Calculated properties

We ran hybrid DFT (HSE06) on KLiBe2H6 in C2 and found that its calculated least direct gap is 6.47 eV.

When kusachiite (Bi2CuO4) is calculated with DFT (r2SCAN), the formation energy is -1.16 eV per atom.

We ran hybrid DFT (HSE06) on tetragonal Ba2BiNbO6 in I4/m and found that its calculated band gap is 3.28 eV. When Ba2BiNbO6 (double perovskite, R-3) is measured, the band gap is 2.8 eV (film, 300 K, UV-vis-NIR absorption).

We ran DFT (r2SCAN) on BaCaZr2O6 in Pmc21 and found that its magnetic moment is 0.00 μB per atom.

We ran r²SCAN+U on Mn2As2O5 in C2 and found that its density is 3.67 g/cm³ and its energy above competing phases is 50 meV/atom.

When orthorhombic SrIBr in Pbcm is calculated with r²SCAN+rVV10, the density is 4.58 g/cm³, the energy above competing phases is 26 meV/atom and the cohesive energy is 3.81 eV/atom.

When rhombohedral LiFe2AsO6 in R3 is calculated with r²SCAN+U, the volume is 9.6 Å³ per atom.

When hexagonal CsRbSc2Br6 in P-6m2 is calculated with hybrid DFT (HSE06), the calculated band gap is 0.00 eV.

When tetragonal USbN in P4/nmm is calculated with r²SCAN+rVV10 (remark: the magnetic order is undecided), the magnetic moment is 0.00 μB per atom.

We ran r²SCAN+rVV10 on rhombohedral Ti3TaNb3Mo in R3m and found that its calculated band gap is 0.00 eV.

When hexagonal EuPt2In in P6_3/mmc is calculated with DFT (PBE), the volume is 21.6 Å³ per atom.

We ran r²SCAN+rVV10 on Cr2CF2 in P-3m1 and found that its formation energy is -1.63 eV per atom.

We ran hybrid DFT (HSE06) on rocksalt RbF in Fm-3m and found that its calculated band gap is 7.52 eV. Measurements on it find a band gap of 10.3 eV (rock salt, mostly low-temperature values).

When trigonal Bi2O2Se in P-3m1 is calculated with DFT (r2SCAN), the calculated band gap is 1.67 eV.

We ran DFT (r2SCAN) on monoclinic MgAlTa2N5 in Cm and found that its density is 8.18 g/cm³ and its cohesive energy is 6.23 eV/atom.

When monoclinic Co2(TeO3)Cl2 in P2_1/m is calculated with r²SCAN+U+rVV10, the density is 4.59 g/cm³.

When rhombohedral Ga2(PO4)F3 in R3 is calculated with DFT (r2SCAN), the calculated band gap is 4.32 eV.

We ran DFT (r2SCAN) on filled skutterudite LaRu4Sb12 and found that its magnetic moment is 0.00 μB per atom.

We ran DFT (PBE) on ErFe2B2 in I4/mmm (remark: 4f moments left out) and found that its largest atomic moment is 0.72 μB, its magnetisation is 0.00 T, its size of the spin polarisation at Fermi level is 0.0 % and its lead of parallel spins over the best other order is -6 meV per magnetic atom.

When rutile MnF2 in P42/mnm is calculated with hybrid DFT (HSE06), the calculated band gap is 4.83 eV. As measured, MnF2 (P42/mnm) has a band gap of 9.0 eV (rutile).

We ran r²SCAN+rVV10 on orthorhombic GeF2 in Pnma and found that its density is 3.47 g/cm³, its energy above competing phases is 77 meV/atom and its cohesive energy is 4.09 eV/atom. Experiment gives GeF2 (P212121) a cohesive energy of 4.19 eV per atom (heats of formation). Experiment gives GeF2 (orthorhombic, P212121) a density of 3.64 g/cm³ (298 K).

We ran DFT (r2SCAN) on hexagonal Nb3Co5Ga in P6_3/mcm and found that its calculated band gap is 0.00 eV.

When orthorhombic KNaC2 in Pnma is calculated with DD-RSH-CAM, the calculated excess of the least direct gap over the band gap by DD-RSH-CAM is 0.00 eV.

When B20 CoSi in P213 is calculated with DFT (r2SCAN), the volume is 10.5 Å³ per atom.